Task: estimate the PET-MAD-S 1.6+D3(BJ) (machine-learned potential) result for Br3 Sb1 (#12).
Answer: volume 33.4 Å³ per atom
In the lab, Br3 Sb1 (P212121) shows a volume of 34.39 Å³/atom (diffraction).

Q: What does PBE+D3(BJ) give for Nb2 O3 Se1 (#156)?
A: The volume is 14.2 Å³ per atom.

Q: What does rev-vdW-DF2 give for Bi1 Ge1 Sb1 Te4 (#160)?
A: The volume is 31.9 Å³ per atom.

Q: What does DFT-PBE give for Hf2 N3 Ti1 (#139)?
A: The volume is 11.1 Å³ per atom.

Task: estimate the PET-OMat-S (machine-learned potential) result for zinc-blende ZnS.
Answer: volume 20.2 Å³ per atom
Experiment gives it a volume of 19.09 Å³/atom (diffraction).

Q: What does MACE-MPA-0 (machine-learned potential) give for Lu1 Y1 (#166)?
A: The volume is 30.8 Å³ per atom.

Task: estimate the SevenNet-l3i5 (machine-learned potential) result for Cd2 O1 S1 (#115).
Answer: volume 21.2 Å³ per atom

Task: estimate the r2SCAN+D3(BJ)-ATM result for NaCuO2 (C2/m).
Answer: volume 11.2 Å³ per atom
In experiments on NaCuO2 (C2/m), the volume is 11.44 Å³/atom (diffraction).